Computed values

| formula | symmetry | method | remark | result | experimental value |
|---|---|---|---|---|---|
| orthorhombic BaSm2Ti3O10 | #63 | r2SCAN | - | electron occupation of the 5p subshell per barium atom 5.9; centroid of the occupied Ba 5p PDOS (E_VBM = 0) -10.35 eV; electron occupation of the 5d subshell per samarium atom 1.2; centroid of the occupied Sm 5d PDOS (E_VBM = 0) -2.89 eV; electron occupation of the 3d subshell per titanium atom 2.0; centroid of the occupied Ti 3d PDOS (E_VBM = 0) -3.11 eV | - |
| rhombohedral Sr3Y3ScSe8 | #166 | r2SCAN+rVV10 | - | shear modulus G 35.8 GPa; Young modulus 88.9 GPa; Poisson's ratio σ 0.24; calculated density 4.86 g cm⁻³; bulk modulus (K) 57.6 GPa; universal anisotropy index A^U 1.0 | - |
| orthorhombic Sc2Cu3 | #64 | r2SCAN | - | resistivity × MFP, worst axis 17.4 ×10⁻¹⁶ Ω m² | - |
| orthorhombic La2U2Se9 | #51 | r2SCAN+rVV10 | - | ε″ (interband, 3 eV) 6.3; ε″ (interband, 5 eV) 9.9 | - |
| orthorhombic Co3Rh | #59 | r2SCAN | - | net magnetization 1.61 μB per atom | - |
| LaAuAl6 | P4/mmm | r2SCAN | - | electron occupation of the 3p subshell per aluminum atom 2.2; occupied Al 3p band center relative to the Fermi level -3.77 eV | - |
| orthorhombic Li2BeCl4 | #62 | r2SCAN shifted to the HSE06 gap | - | n (E ∥ a, λ = 589 nm) 1.71; b-axis refractive index at 589 nm 1.71; real part of the refractive index for E ∥ c at 589 nm 1.72 | - |
| Mg2SnF6 | P-31m | r2SCAN | - | theoretical rate of change of the minimum vertical gap with the natural logarithm of volume 4.42 eV; bulk modulus (K) 73.4 GPa | - |
| SrVAsO6 | P-31c | r2SCAN | - | band gap pressure coefficient 9.1 meV/GPa; theoretical hydrostatic deformation potential of the gap (dE_g/dlnV) -0.98 eV; theoretical rate of change of the minimum vertical gap with the natural logarithm of volume -1.04 eV; bulk modulus (K) 107 GPa | - |
| monoclinic C15H14FNO2 | #5 | r2SCAN+rVV10 | - | hole eff. mass (b direction) 2.6 m_0 | - |
| orthorhombic Hf2RhIr | #59 | r2SCAN | - | real permittivity ε′ at 633 nm -1.8; imaginary part of the dielectric function at 633 nm 15 | - |
| Te | Cmmm | r2SCAN+rVV10 | elastically unstable | C44 -1.3 GPa; C55 -1.1 GPa; C66 8.3 GPa | - |
| monoclinic TlFe2I8 | #12 | r2SCAN+U+rVV10 | - | volume per atom 40.6 Å3/atom | - |
| tetragonal SrRuZnGa2 | #123 | r2SCAN | - | electron occupation of the 4p subshell per gallium atom 2.3; occupied Ga 4p band center relative to the Fermi level -2.84 eV | - |
| tetragonal Ca2NiO3Br | #129 | r2SCAN+U+rVV10 | - | ratio of absorption cross-section to particle volume for a small sphere suspended in water at wavelengths of 400 to 700 nm 6.9 μm²/μm³; ratio of absorption cross-section to particle volume for a small sphere suspended in water at wavelengths of 700 to 1350 nm 12 μm²/μm³ | - |
| monoclinic Cu4Au5Ga2 | #12 | r2SCAN | - | theoretical band gap 0.00 eV | - |
| BaMnAgAs2 | I-4m2 | r2SCAN | - | spontaneous magnetization 0.39 T; DOS spin polarization at EF 99 % | - |
| tetragonal MnPd2Ag | #123 | r2SCAN | - | unscreened Drude plasma energy 5.95 eV; lowest principal unscreened plasma frequency 5.87 eV; solar absorptivity of the opaque material 40 %; visible light transmittance of a 10 nm film 18 %; hyperbolic bandwidth 0.00 eV; average interband ε₂ between 800 and 2500 nm 9.2 | - |
| rhombohedral Fr3(B12H12)At | #166 | r2SCAN | - | formation energy from the elements -0.49 eV per atom | - |
| Ca2Pd6SiB | R-3m | r2SCAN | - | volume per atom 17.2 Å3/atom | - |
| tetragonal Rb2PoBr6 | #87 | HSE06 | - | theoretical minimum vertical gap between the valence and conduction bands 3.55 eV; theoretical electronic band gap Eg with SOC included 2.34 eV; theoretical lowest direct bandgap including spin-orbit interaction 2.71 eV | - |
| AgFeF5 | C2/c | r2SCAN+U | - | energy above the ground-state hull 73 meV/atom; calculated density 4.26 g cm⁻³ | - |
| rhombohedral Sc4Pt3 | #148 | r2SCAN | - | closest Sc–Pt contact distance 2.71 Å | - |
| RbKAuSb | Ama2 | r2SCAN+rVV10 | - | mean Bader basin volume V_Bader of Rb 30.1 Å^3; mean Bader basin volume V_Bader of K 24.4 Å^3; mean Bader basin volume V_Bader of Au 36.7 Å^3; mean Bader basin volume V_Bader of Sb 48.0 Å^3 | - |
| monoclinic Ag3Al5 | #8 | r2SCAN | - | mean net atomic charge of Ag from Bader analysis -0.63 e; mean net atomic charge of Al from Bader analysis 0.38 e | - |
| tetragonal NiPtSi2 | #99 | r2SCAN | - | formation energy from the elements -0.46 eV per atom | - |
| tetragonal Ti2VAlC | #123 | r2SCAN | - | d(log moment)/d(log volume) 2.09; bulk modulus (K) 165 GPa | - |
| tetragonal MnF2 | #137 | r2SCAN+U shifted to the HSE06 gap | - | static index of refraction (electronic only) 1.54; electronic contribution to the dielectric constant 2.38; real part of the complex refractive index at 589 nm 1.55; optical birefringence (λ → ∞) 0.006; 589 nm birefringence 0.006; Vd 73 | MnF2 (P42/mnm): size of the birefringence 0.029 (at 632 nm); MnF2 (rutile, P42/mnm): refractive index 1.476 (single crystal), electronic permittivity 2.25 (single crystal, along c, infrared reflectivity) |
| triclinic Li2C2N8·2H2O | #2 | r2SCAN+rVV10 | - | C11 43.0 GPa; C12 11.9 GPa; C13 18.9 GPa; C22 112 GPa; C23 36.9 GPa; C33 89.6 GPa | - |
| monoclinic Gd2W2O9 | #14 | r2SCAN | - | mean Bader basin volume V_Bader of Gd 14.2 Å^3; mean Bader basin volume V_Bader of W 8.9 Å^3; mean Bader basin volume V_Bader of O 12.8 Å^3 | - |
| hexagonal CaAu3In2 | #191 | r2SCAN | - | mean Bader basin volume V_Bader of Ca 16.1 Å^3; mean Bader basin volume V_Bader of Au 26.0 Å^3; mean Bader basin volume V_Bader of In 20.1 Å^3 | - |
| monoclinic Rh4SiB | #15 | r2SCAN | - | CIE L* 81; a* -1; colour coordinate b* 9; chroma C* 9 | - |